Calculated properties

Task: estimate the PET-OMat-S (machine-learned potential) result for monoclinic Pb$_{2}$Si$_{5}$Ge$_{5}$ (Pm, no. 6) (superlattice with 1/1 periodicity).
Answer: V/N 24.9 Å³/atom

Task: estimate the optPBE-vdW result for orthorhombic Zr$_{2}$PdPtCu$_{2}$In$_{2}$ (Pmmm, no. 47) (superlattice with 2/2 periodicity).
Answer: V/N 17.8 Å³/atom

Task: estimate the r²SCAN+rVV10 result for In2As2TeSSe4 (P3m1, No. 156) (periodic 2/2 multilayer).
Answer: V/N 24.9 Å³/atom

Q: What does SevenNet-0 (machine-learned potential) give for tetragonal HoTiGe (P4/nmm, no. 129)?
A: The V/N is 20.9 Å³/atom.
In experiments on it, the volume is 20.30 Å³/atom (diffraction).

Task: estimate the AM05 result for rock-salt MgSe (Fm-3m).
Answer: V/N 20.7 Å³/atom

Task: estimate the HSE06+D3(BJ) result for rhombohedral NbMoS$_{4}$ (R3m, no. 160) (superlattice with 1/1 periodicity).
Answer: V/N 17.1 Å³/atom

Task: estimate the HSE result for Sr4Hg3Ga (Pmm2).
Answer: V/N 33.6 Å³/atom

Task: estimate the GGA-PBEsol result for orthorhombic MgCdTe$_{2}$ (Pmmn, no. 59) (superlattice with 4/4 periodicity).
Answer: V/N 26.3 Å³/atom

Q: What does GGA-PBEsol give for BaSrCoGe (Pm) (2 + 2 superlattice)?
A: The V/N is 31.5 Å³/atom.

Task: estimate the DFT-LDA result for ScInN2 (P-4m2) (1 + 1 superlattice).
Answer: V/N 14.4 Å³/atom

Q: What does GGA-PBEsol give for cubic KBaP (F$\bar{4}$3m, no. 216)?
A: The V/N is 35.8 Å³/atom.

Q: What does MACE-MPA-0 (machine-learned potential) give for tetragonal Ba$_{2}$Sr$_{2}$SbBiO (I4mm, no. 107) (superlattice with 1/1 periodicity)?
A: The V/N is 35.6 Å³/atom.

Task: estimate the r²SCAN result for monoclinic OsRuAl$_{4}$ (P2$_{1}$/c, no. 14) (superlattice with 2/2 periodicity).
Answer: V/N 13.9 Å³/atom

Q: What does r²SCAN give for orthorhombic AgAuGa$_{2}$S$_{4}$ (P222$_{1}$, no. 17) (superlattice with 2/2 periodicity)?
A: The V/N is 21.5 Å³/atom.

Q: What does PET-OMAD-S (machine-learned potential) give for tetragonal RbAuC$_{2}$ (P4$_{2}$/mmc, no. 131)?
A: The V/N is 26.2 Å³/atom.

Q: What does GGA-PBEsol give for orthorhombic MoP$_{2}$ (molybdenum diphosphide) (Cmc2$_{1}$, no. 36)?
A: The V/N is 14.4 Å³/atom.